| Crystal | Symmetry | System | Theory | Remark | Result | measured |
|---|---|---|---|---|---|---|
| Hg3Cs2I8 | #8 | - | SCAN | - | volume 46.8 Å³/atom | volume 45.23 Å³/atom (294 K, diffraction) |
| ZnSe | - | - | rev-vdW-DF2 | - | volume 23.1 Å³/atom | volume 22.55 Å³/atom (diffraction) |
| Cu3Au-type Pt3Sc | - | - | LAK | - | lattice constant a 4.030 Å | a = 3.954 Å (diffraction) |
| GaP | - | - | BEEF-vdW | - | longitudinal speed of sound 5.97 km/s; transverse speed of sound 3.58 km/s; Debye temperature 424 K | longitudinal speed of sound 6.32 km/s (298 K), transverse speed of sound 3.75 km/s, Debye temperature 460 K (zincblende, 0 K) |
| V2CuS4 | #227 | - | DFT-PBE | - | longitudinal speed of sound 5.81 km/s; transverse speed of sound 2.88 km/s; Debye temperature 374 K | - |
| zircon-type VTbO4 | - | - | BEEF-vdW | - | formation energy -3.07 eV/atom | - |
| PtLa | #63 | - | DFT-PBE | - | volume 25.6 Å³/atom | - |
| BeI2 | I41/acd | - | HSE06+D3 | - | formation energy -0.62 eV/atom | BeI2 (phase not stated): formation enthalpy -188.7 kJ/mol (298 K) |
| ZnTe | - | - | r2SCANh | of the electrons alone, at long wavelengths | refractive index 2.72; birefringence 0.000 | refractive index 2.72 (zincblende, at 2870 nm) |
| Pd2ZrSn | Fm-3m | on the r2SCAN structure | RPA | from hcp Zr and white Sn | formation energy -0.84 eV/atom | - |
| RbYTe2O6 | #62 | - | DFT-PBEsol | - | volume 17.9 Å³/atom | volume 17.90 Å³/atom (298 K, diffraction) |
| rock-salt EuS | - | - | vdW-DF2 | the same as its TO mode, since it is a metal in this method | LO phonon at Γ 176 cm⁻¹ | zone-centre LO phonon 278 cm⁻¹ (cubic, 2 K, IR measurement) |
| inverse spinel Fe2NiO4 | #74 | - | PBE0 | the highest of several in any direction | LO phonon at Γ 714 cm⁻¹ | - |
| cubic UO2 | - | - | DFT-HSE06 | - | volume 13.6 Å³/atom | volume 13.63 Å³/atom (diffraction) |
| LuMnO3 | P63cm | - | RPBE | - | lattice constant a 6.125 Å; lattice constant c 11.544 Å | a = 6.038, c = 11.361 Å (293 K, diffraction) |
| Cr2GeC MAX phase | - | - | PBE0 | - | volume 12.3 Å³/atom | - |
| Al2Co3Si3O12 | #230 | - | optB86b-vdW | - | bulk modulus 176 GPa | - |
| Li2GeO3 | Cmc21 | - | PBE+D3 | - | bulk modulus 75 GPa | - |
| tetragonal BiOCl | P4/nmm | - | B3LYP | it relaxed far from the starting structure; without LO-TO splitting | highest zone-center phonon frequency 503 cm-1 | - |
| alpha-quartz GeO2 | P3121 | - | DFT-PBEsol | - | volume 13.6 Å³/atom | volume 13.54 Å³/atom (298 K, diffraction) |
| Bi4CsTe6 | #12 | - | r2SCAN+rVV10 | - | lattice constant a 52.026 Å; lattice constant b 4.397 Å; lattice constant c 14.530 Å; cell angle β 101.23 degrees | a = 51.92, b = 4.402, c = 14.512 Å (single crystal, 293 K, single-crystal X-ray diffraction, on the paper's own axes) |
| USi3 | #221 | - | r2SCAN0 | - | volume 16.6 Å³/atom | volume 16.36 Å³/atom (diffraction) |
| Cr2Sr3O8 | #166 | - | r2SCAN+D4 | - | net magnetic moment 0.15 μB/atom | Cr2Sr3O8 (monoclinic, orbitally ordered, C2/c): saturation moment per atom 0.1515 μB (single crystal, in a saturating field, 1.5 K, pulsed high-field magnetisation) |
| Bi2MoO6 | P21/c | - | r2SCAN+rVV10 | - | volume 14.8 Å³/atom | Bi2MoO6 (Pca21): volume 13.62 Å³/atom (diffraction) |
| Tl3VS4 | I-43m | - | PBE0 | - | computed least direct gap 3.62 eV | band gap 1.76 eV (cubic, photoconductivity) |
| U3Si | #140 | - | r2SCAN+D4 | - | lattice constant a 5.946 Å; lattice constant c 8.528 Å | a = 6.029, c = 8.697 Å (U3Si type, body-centered tetragonal) |
| LaOBr | #129 | - | DFT-r2SCAN | - | volume 21.8 Å³/atom | volume 21.31 Å³/atom (diffraction) |
| wurtz-kesterite SnZnLi2Se4 | - | - | LAK | - | lattice constant a 6.838 Å; lattice constant b 7.172 Å; lattice constant c 10.872 Å; cell angle β 128.89 degrees | a = 6.685, b = 7.03 Å (single crystal, 296 K, single-crystal X-ray diffraction, on the paper's own axes) |
| chalcopyrite CuAlS2 | I-42d | - | HSE06+D3 | - | formation energy -0.97 eV/atom | - |
| ilmenite NiTiO3 | R-3 | - | RPBE | the highest polar mode's | TO phonon at Γ 626 cm⁻¹ | - |
| Ni2TmB2C | #139 | - | rVV10 | - | longitudinal speed of sound 5.88 km/s; transverse speed of sound 2.98 km/s; Debye temperature 444 K | Ni2TmB2C (phase not stated): Debye temperature 320 K (1.5 to 400 K, calorimetric, specific heat) |
| Heusler MnCo2Si | #225 | - | vdW-DF3-opt2 | - | volume 10.9 Å³/atom | volume 11.09 Å³/atom (diffraction) |